Calculated properties

## C₇HN (Pnma)
HSE06 results
calculated band gap: 0.37 eV

## ScNb(BO₃)₂ (R3̄)
HSE06 results
calculated band gap: 2.12 eV

## SrTeF₆ (P1̄)
r²SCAN results
calculated band gap: 5.92 eV

## AuAlSi₂ (P2₁/m)
r²SCAN results
calculated band gap: 0.00 eV

## SbSI (Pnma)
HSE06 results
calculated band gap: 2.33 eV
measured: band gap 1.89 eV (paraelectric orthorhombic Pnma, single crystal, 300 K, optical absorption spectroscopy)

## Fe₂TiSi (Fm3̄m)
HSE06 results
calculated band gap: 1.93 eV
measured: Fe2TiSi (full Heusler L2_1, Fm-3m): band gap 0.4 eV (film, 300 K, optical absorption)

## NaAg₂Fe₅S₉ (P2₁)
HSE06 results
calculated band gap: 1.41 eV

## Rb₃SmSb₂ (Pccm)
r2SCAN+rVV10 results
remark: 4f levels left out
calculated band gap: 1.18 eV

## In₆O₈(O₂) (P2₁/c)
r²SCAN results
calculated band gap: 1.32 eV

## FeAl₄ (Pmmn)
r²SCAN results
calculated band gap: 0.00 eV

## Dy₃Mn₂Si₃ (Cmcm)
r²SCAN results
remark: 4f levels left out
calculated band gap: 0.00 eV

## MnAl4O8 (P21/c)
HSE06 results
calculated band gap: 2.90 eV